Crystal & Symmetry & Case & Method & Result & observed \\
\hline
LaGa$_{3}$Al(100) slab & I4mm & 6.7 Å film & GGA-PBEsol & electron work function 4.04 eV & - \\
Cd2Zn4S3Te3 & P3m1 & Ag substituting for Cd (next to 3 S and 1 Te), 1 in 8 & HSE & computed occupied-unoccupied gap 0.000 eV & - \\
Sr$_{2}$Zn$_{4}$GeSi$_{3}$ & P$\bar{4}$m2 & - & HSEsol & N(E) within ~0.4 eV of E$_{F}$ 0.162 states/eV per atom & - \\
V$_{3}$Mn$_{2}$Fe & P4/mmm & Ni$_{Mn}$, 1 in 8 & GGA-PBEsol & energy of substitution 0.89 eV & - \\
TaPt2S3Se3 & Cm & sheet, 2 layers & rVV10 & energy of cleavage 0.50 J m-2 & - \\
TaV2Fe3 & P4/mmm & - & PET-OMat-S (machine-learned potential) & minimum optical phonon frequency ω$_{min}$ at the Γ point (imaginary modes negative) 91.87 cm^-1 & - \\
BaAgSi & P63/mmc & (11-20) surface, 4.4 Å film & HSE & computed band gap 0.00 eV & - \\
orthorhombic perovskite yttrium indium oxide & - & Ga$_{In}$, 12.5% Ga & HSE & computed widest band gap in the vicinity of the Fermi level 4.383 eV; computed occupied-unoccupied gap 4.383 eV & undoped YInO3 (P63cm): band gap = 3.8 eV (powder, diffuse reflectance edge) \\
V$_{6}$Cr$_{5}$Al & C2/m & Ti$_{V}$ (next to 1 Al, 7 Cr and 6 V), 1 in 12 & GGA-PBEsol & N(E) within ~0.4 eV of E$_{F}$ 0.956 states/eV per atom & - \\
HfNi6Ge6 & P6/mmm & (10-11) surface, 11.4 Å film & BEEF-vdW & electron work function 4.90 eV & - \\
3R-silver indium oxide & - & - & GGA-PBEsol & C44 11.48 GPa; Poisson's ratio (Hill) 0.382 & - \\
CaTi$_{2}$O$_{4}$ & Cmcm & Gd$_{Ti}$, 1 in 12 & GGA-PBEsol & N(E) within ~0.4 eV of E$_{F}$ 0.414 states/eV per atom; spin polarisation near the Fermi level -5.15 %; total spin moment m$_{s}$ of the cell 6.44 Bohr magnetons; largest local magnetic moment (spin contribution) 6.668 Bohr magnetons & - \\